Calculated properties

At the PBEsol level, C7Si5 (space group Cm) ((010) plane strained biaxially by +1%) shows a volume of 11 Å³ per atom.

According to PET-MAD-S 1.6 (machine-learned potential), GeSeSn2Te2 (space group P3m1) ((0001) plane strained biaxially by +0.5%) has a volume of 30 Å³ per atom.

According to CHGNet 0.3.0 (machine-learned potential), β-tridymite SiO2 (space group P63/mmc) (+1% biaxial strain in the (0001) plane) has a volume of 18 Å³ per atom. When unstrained SiO2 (P63/mmc) is measured, the volume is 15.23 Å³/atom (diffraction).

At the PBE level, Sc2InAlN4 (space group Pmmm) (-0.75% biaxial strain in the (001) plane) shows a volume of 11 Å³ per atom.

At the GFN1-xTB (tight binding) level, wurtzite GeC (space group P63mc) shows a volume of 12 Å³ per atom.

According to SevenNet-0 (machine-learned potential), BGaSbTi6 (space group P-6) (at p = 16 GPa) has a volume of 15 Å³ per atom.

At the LDA level, alpha-Ti (space group P63/mmc) shows a volume of 16 Å³ per atom. In experiments on it, the volume is 17.66 Å³/atom (diffraction).

At the MACE-MPA-0 (machine-learned potential) level, Zr2Al3C4 (space group P63/mmc) (-1% uniaxial strain along [11-20]) shows a volume of 12 Å³ per atom.

At the PBEsol level, AlBrNNa (space group R3m) (at p = 1 GPa) shows a volume of 22 Å³ per atom.

According to MACE-MPA-0 (machine-learned potential), CuPt-ordered Ga2PAs (space group R3m) (+2% biaxial strain in the (0001) plane) has a volume of 23 Å³ per atom.

According to PBEsol, Ga2InN3 (space group P3m1) has a volume of 13 Å³ per atom.

According to r2SCAN+D3(BJ), Ag5I2PS4 (space group Amm2) ((001) plane strained biaxially by +2%) has a volume of 24 Å³ per atom.

According to CHGNet 0.3.0 (machine-learned potential), NbSi6Ta2 (space group C222) ((001) plane strained biaxially by -3%) has a volume of 14 Å³ per atom.

At the MACE-MPA-0 (machine-learned potential) level, alpha-Co (space group P6_3/mmc) shows a volume of 11 Å³ per atom. As measured, Co (P63/mmc) has a volume of 11.07 Å³/atom (diffraction).

According to PBE+D3(BJ), 3R-S2W (space group R3m) (+0.8% [11-20] uniaxial strain) has a volume of 17 Å³ per atom. Experiment gives unstrained S2W (R3m) a volume of 17.74 Å³/atom (diffraction).

According to PBE, zinc-blende GaN (space group F-43m) (+2.4% uniaxial strain along [001]) has a volume of 12 Å³ per atom. Experimentally, unstrained GaN (P63mc) has a volume of 11.52 Å³/atom (diffraction).

At the EAM (force field) level, AgAlTa6 (space group Pm-3) shows a volume of 19 Å³ per atom.

According to PBEsol, half-Heusler HfNiSi ((001) plane strained biaxially by -1.5%) has a volume of 15 Å³ per atom.

At the SevenNet-l3i5 (machine-learned potential) level, ordered Ga0.25Al0.75P (space group Cc) shows a volume of 21 Å³ per atom.

At the PBEsol level, Be (space group P6_3/mmc) ((0001) plane strained biaxially by -0.8%) shows a volume of 8 Å³ per atom. Experiment gives unstrained Be (P63/mmc) a volume of 8.11 Å³/atom (diffraction).

At the PBE level, InAlO3 (space group R32) (R32 order with 12% unlike pairs) shows a volume of 11 Å³ per atom.

According to PET-MAD-S 1.6 (machine-learned potential), ordered CdS0.5Se0.5 (space group P3m1) (+1.5% [11-20] uniaxial strain) has a volume of 27 Å³ per atom.

According to SCAN, alpha-NaS (space group P-62m) has a volume of 22 Å³ per atom. In the lab, NaS (R-3m) shows a volume of 26.23 Å³/atom (diffraction).

At the r2SCAN+rVV10 level, Ge5C7 (space group P3m1) (at 4 GPa) shows a volume of 11 Å³ per atom.

According to PBE, fluorite TiO2 (space group Fm-3m) has a volume of 9 Å³ per atom. Experimentally, TiO2 (P42/mnm) has a volume of 10.41 Å³/atom (diffraction).

At the SevenNet-0 (machine-learned potential) level, AuCoSi2 (space group Pmn2_1) (-1.2% [100] uniaxial strain) (remark: doubtful: it relaxed to a cell whose proportions differ from the given one's by over 8%) shows a volume of 14 Å³ per atom.

At the PBEsol level, InGaAl2AsSb3 (space group Pm) (+1% uniaxial strain along [010]) shows a volume of 29 Å³ per atom.

At the PET-OMAD-S (machine-learned potential) level, ordered Cs2Hg0.5Cd0.5Te (space group R-3m) shows a volume of 42 Å³ per atom.

According to PBE, CdHgZnSe3 (space group Imm2) has a volume of 28 Å³ per atom.

According to PBE, B2TaTi (space group R-3m) has a volume of 12 Å³ per atom.

According to r²SCAN, Al4C5HfZr (space group R3m) ((0001) plane strained biaxially by +1%) has a volume of 12 Å³ per atom.

According to PBE+D3(BJ), NbTa2Te6 (space group Cm) has a volume of 25 Å³ per atom.